Within PBE+D3, ordered InP0.5As0.5 (P-4m2) (+1.2% biaxial strain parallel to (001)) is found to have an average volume per atom of 27.9 Å³ per atom.
MnFe2Pt (Pmm2) was studied in revTPSS, where its D(E) averaged from about 0.2 eV below to about 0.2 eV above EF equals 0.742 states/eV per atom, its spin polarization around the Fermi energy equals -34.18 % and its largest atomic spin magnetic moment equals 3.424 μB.
Within r2SCAN+SOC, a sheet of GaS (+1.2% biaxial strain in its plane) is found to have an ionisation energy of 6.34 eV.
Within PBE+U, Gd6Cd8Zn15 (Fm-3m) is found to have an average volume per atom of 20.5 Å³ per atom.
Within PET-OMAD-S (machine-learned potential), PTaO4 (Cmmm) (uniaxial ε_[010] = +3%, ε⊥ = 0) (remark: without LO-TO splitting) is found to have a highest Γ-point phonon frequency of 718 cm-1.
Within PBE, rock-salt LaP is found to have a crystallographic density Dx of 5.086 g/cm^3, a mean nearest-neighbour distance of 3.027 Å, an a of 6.054 Å and an average P-site bond length (6 nearest neighbors) of 3.027 Å. As measured, it has a density of 5.157 g/cm³ (X-ray) and a = 6.025 Å (diffraction).
An atomically thin sheet of YLuCl6 (+1.5% in-plane biaxial strain) was studied in r2SCAN, where its electron affinity (EA) equals 2.99 eV.
Within GLLB-SC, Ca2TiSnO6 (P4/mmm) (at 9 GPa) is found to have a calculated minimum direct band gap of 4.673 eV.